First-principles data

Within rSCAN, trigonal InAl$_{5}$P$_{6}$ in P3m1 is found to have a calculated largest energy gap near the Fermi level of 1.686 eV and a calculated occupied-unoccupied gap of 1.686 eV.

Within PBE0@PBE, rhombohedral CaHfO$_{2}$F$_{2}$ in R3m is found to have a calculated largest energy gap near the Fermi level of 7.326 eV and a calculated occupied-unoccupied gap of 7.326 eV.

Within HSE06@PBE, hexagonal ordered W$_{0.5}$Mo$_{0.5}$O$_{2}$ in P$\bar{6}$m2 is found to have a calculated largest energy gap near the Fermi level of 1.233 eV and a calculated occupied-unoccupied gap of 1.233 eV.

Within DFT-r2SCAN, neutral interstitial H in monoclinic ThTi$_{2}$O$_{6}$ in C2/c (periodic cell with 36 atoms) is found to have a calculated largest energy gap near the Fermi level of 3.167 eV and a calculated occupied-unoccupied gap of 0.519 eV.

A Ge-for-As substitution (site 1 of 3) in rhombohedral Al$_{5}$PAs$_{3}$Sb in R3m (substituted fraction x = 1/12) was studied in DFT-r2SCAN, where its calculated largest energy gap near the Fermi level equals 0.902 eV and its calculated occupied-unoccupied gap equals 0.000 eV.

tetragonal ordered In$_{0.5}$Ga$_{0.5}$N in P$\bar{4}$m2 was studied in PBE+D3(BJ), where its calculated largest energy gap near the Fermi level equals 0.351 eV and its calculated occupied-unoccupied gap equals 0.351 eV. Measurements on In0.5Ga0.5N (alloy, wurtzite, P63mc) find a band gap of 1.75 eV (film, 295 K, optical absorption).

A Se-for-Cl substitution in tetragonal CsKHCl in P4mm (substituted fraction x = 1/8) was studied in DFT-PBEsol (remark: doubtful: the moment doesn't fit the electron count, so bands are partly filled on this k-mesh), where its calculated largest energy gap near the Fermi level equals 3.132 eV and its calculated occupied-unoccupied gap equals 0.000 eV.

tetragonal NaSr$_{2}$LaTi$_{4}$O$_{12}$ in P$\bar{4}$2m was studied in PBEsol+U, where its calculated largest energy gap near the Fermi level equals 2.158 eV and its calculated occupied-unoccupied gap equals 2.158 eV.

InGaAl4N6 in Cm was studied in DFT (LDA), where its calculated largest energy gap near the Fermi level equals 2.377 eV and its calculated occupied-unoccupied gap equals 2.377 eV.

Within DFT (LDA), a Ga-for-Ge substitution in orthorhombic Na$_{2}$GeO$_{3}$ in Cmc2$_{1}$ (substituted fraction x = 1/6) is found to have a calculated largest energy gap near the Fermi level of 2.826 eV and a calculated occupied-unoccupied gap of 0.000 eV.

Mg4SeTe3 in P3m1 (under -1% of biaxial strain in the (0001) plane (on the ordered crystal's own axes)) was studied in HSE03, where its calculated largest energy gap near the Fermi level equals 2.712 eV and its calculated occupied-unoccupied gap equals 2.712 eV.

monoclinic ordered ZnS$_{0.6}$Se$_{0.4}$ in Cm was studied in HSE06@PBE, where its calculated largest energy gap near the Fermi level equals 2.660 eV and its calculated occupied-unoccupied gap equals 2.660 eV.